crystal; space group; system; theory; remark; result; experiment
GeSi3; P2/m; -1.5% biaxial strain in the (010) plane; DFT-LDA; without LO-TO splitting; top zone-centre optical mode 513 1/cm; Si0.75Ge0.25 (diamond-type random alloy, Fd-3m): highest zone-centre phonon 502 cm⁻¹ (film, 300 K, Raman scattering)
InGa5As6; P31m; +1.5% uniaxial strain along [11-20]; GGA-PBEsol; -; lowest Γ-point phonon frequency excluding acoustic modes (imaginary reported as negative) 50.06 1/cm; -